compound & space group & case & measured & functional & remark & result \\
\hline
Mg6TeSe5 & P31m & - & - & PBEsol & - & electron effective mass 0.18 m_e \\
CdGa4As4S & R3m & (11-20) surface, 4.0 Å film & - & r²SCAN & - & calculated band gap 2.08 eV \\
WMoGe2Si2 & Amm2 & (0 1 0)-oriented surface, film thickness 9.3 Å & - & MACE-MPA-0 (machine-learned potential) & - & surface energy 1.58 J/m2 \\
orthorhombic MnP & - & - & ordered moment = 1.3 μB (for Mn) & rVV10 & - & density of states within about 0.2 eV of the Fermi level 0.550 states/eV per atom; spin polarisation near the Fermi level -47.69 %; largest spin moment on one atom 1.455 μB \\
Zr2AlN MAX phase & - & - & - & PBEsol & - & lattice constant a 3.223 Å; lattice constant c 14.31 Å \\
InGa2N3 & Cmc21 & (100) surface, 14.9 Å film & - & PBEsol & - & ionization potential 6.10 eV \\
In3AlGa2P3As3 & P31m & (10-10) surface, 6.2 Å film & - & PBEsol & doubtful: it includes the strain energy of another functional's geometry & surface energy 0.56 J/m2 \\
GaAlO3 & R-3 & - & GaAlO3 (alloy, R-3c): band gap = 6.45 eV (film, XPS energy-loss onset) & HSE06@PBE & - & calculated band gap 5.87 eV \\
Ge2STe & Cm & - & - & LDA & - & volume 22.5 Å³/atom \\
Bi4S3Se3 & C2/m & - & - & SevenNet-0+D3(BJ) (machine-learned potential) & - & volume 27.0 Å³/atom \\
orthorhombic MgSiN2 & - & neutral Va_Si defect, supercell size: 32 atoms & - & PBEsol & - & net spin moment of the cell 4 μB; largest spin moment on one atom 0.533 μB \\
half-Heusler TiCoSb & - & neutral Ti_Sb defect, supercell size: 24 atoms & - & r²SCAN & - & mean outward shift of the defect site's first shell of neighbours -0.098 Å; largest shift of a host atom 0.098 Å \\